DFT results

| Crystal | Symmetry | System | Method | Remark | Result | experiment |
|---|---|---|---|---|---|---|
| PtPd2In | P4/mmm | - | DFT-LDA | without LO-TO splitting | maximum zone-center phonon frequency (no LO-TO splitting) 207 cm⁻¹ | - |
| Hf₂HgI₂Br₂ | #12 | at the lattice parameters of Ti₂HgI₂Br₂ | HISS | - | calculated direct band gap 1.391 eV | - |
| Na₂YAgBr₆ | #146 | - | DFT (r2SCAN) | - | G_VRH 6.23 GPa; Hill Young's modulus EH 16.14 GPa; elastic constant C11 27.19 GPa; elastic constant C12 11.69 GPa; elastic constant C13 6.79 GPa; elastic constant C33 17.42 GPa | - |
| Cs₃Au₂I | #71 | -3% [001] uniaxial strain | r2SCAN+SOC | - | E_strained − E_unstrained 1.031 meV/atom; stress along the uniaxial loading direction (positive for tension) -0.208 GPa | - |
| full-Heusler MnCo₂Ge | - | at 5 GPa | DFT (PBEsol) | - | average volume per atom 11.1 Å3/atom | - |
| Cd₂YAsO₆ | #146 | - | MACE-MPA-0 (machine-learned potential) | - | G_VRH 68.34 GPa; Hill Young's modulus EH 177.0 GPa; elastic constant C11 268.8 GPa; elastic constant C12 119.0 GPa; elastic constant C13 91.91 GPa; elastic constant C33 184.5 GPa | - |
| CaPdP | #194 | - | rev-vdW-DF2 | - | formation energy -1.04 eV/atom | - |
| LaPtAsF | P4/nmm | - | optB88-vdW | - | N(E) within ~0.2 eV of EF 0.826 states/eV per atom | - |
| Sr₂Co₃Ge | #166 | - | DFT (PBEsol) | - | average volume per atom 16.9 Å3/atom | - |
| ZrNi₂Si₂ | #139 | -2.25% equibiaxial strain in (110), other strain components zero | hybrid DFT (HSE06) | without LO-TO splitting | maximum zone-center phonon frequency (no LO-TO splitting) 533 cm⁻¹ | - |
| cubic potassium fluorogermanate | - | - | DFT (PBEsol) | without LO-TO splitting | maximum zone-center phonon frequency (no LO-TO splitting) 609 cm⁻¹ | K2GeF6 (P-3m1): highest zone-centre phonon 630 cm⁻¹ (powder, Raman) |
| delafossite ScCuO₂ | #166 | -1.2% [0001] uniaxial strain | hybrid DFT (HSE06) | - | calculated band-gap energy 3.62 eV | unstrained ScCuO2 (3-layer polytype, R-3m): optical gap 3.88 eV (powder, UV-vis absorption spectra) |
| Cd₂GeS₄ | #82 | - | PET-MAD-S 1.6 (machine-learned potential) | - | G_VRH 17.86 GPa; Hill Young's modulus EH 46.15 GPa; elastic constant C11 55.34 GPa; elastic constant C12 38.51 GPa; elastic constant C13 26.20 GPa; elastic constant C33 45.90 GPa | - |
| La₂Mn₂O₃Te₂ | #71 | - | hybrid DFT (HSE06) | without LO-TO splitting | maximum zone-center phonon frequency (no LO-TO splitting) 443 cm⁻¹ | - |
| Mg₄IrCu | #97 | at 7.5 GPa | r2SCAN+SOC | - | N(E) within ~0.2 eV of EF 0.195 states/eV per atom | - |
| Pb₆CdSTe₆ | #160 | - | DFT (PBEsol) | - | elastic constant C13 37.99 GPa; elastic constant C33 66.42 GPa; elastic constant C44 29.19 GPa; Voigt-Reuss-Hill Poisson ratio ν_VRH 0.306; isotropic aggregate VP 3.063 km/s; vt (polycrystal) 1.619 km/s | - |
| NbMoPt₆ | #187 | - | hybrid DFT (HSE06) | - | formation energy -0.54 eV/atom | - |
| ordered Ba₀.₅Sr₀.₅SnTe₂ | #10 | - | OFR2 | - | average electron effective mass 0.22 m_0 | - |
| Li₂Ge | #63 | - | hybrid DFT (HSE06) | - | calculated band-gap energy 0.00 eV | - |
| LaY₂Cu₃O₆ | #12 | - | DFT (r2SCAN) | doubtful | average electron effective mass 0.72 m_0 | - |
| VMoSi₄C₆ | #156 | - | hybrid DFT (HSE06) | without LO-TO splitting | maximum zone-center phonon frequency (no LO-TO splitting) 836 cm⁻¹ | - |
| Hf₂ZnNi₃Al₂ | #115 | - | DFT (r2SCAN) | - | ρph(300 K) in the ab plane 45.17 micro-ohm cm; phonon-limited electrical resistivity ρc at 300 K 47.44 micro-ohm cm; electron-phonon interaction constant lambda 0.689; average distance an electron travels between collisions at 300 K 3.423 nm | - |
| W2Rh | Fd-3m | - | SevenNet-l3i5 (machine-learned potential) | without LO-TO splitting | maximum zone-center phonon frequency (no LO-TO splitting) 386 cm⁻¹ | - |
| Ag4HfTe3S | Cm | - | WC | - | average electron effective mass 0.35 m_0 | - |